Calculated properties

cubic BaZrO3 (Pm-3m), +1% uniaxial strain along [001]; PBEsol; energy relative to the unstrained cell 1.156 meV/atom; uniaxial stress, positive in tension 2.777 GPa
Pb4CdTe5 (I4/mmm); HSE06; calculated band gap 0.66 eV
stibnite diantimony trisulfide, +4.5% biaxial strain in the (001) plane; PET-OMat-S+D3(BJ) (machine-learned potential); volume 24.7 Å³/atom [experiment: unstrained Sb2S3 (Pnma): volume = 24.41 Å³/atom (diffraction)]
In$_{3}$Ga$_{3}$SSe$_{5}$ (#8), +1% biaxial strain in the (001) plane; r2SCAN+D3(BJ); volume 27.1 Å³/atom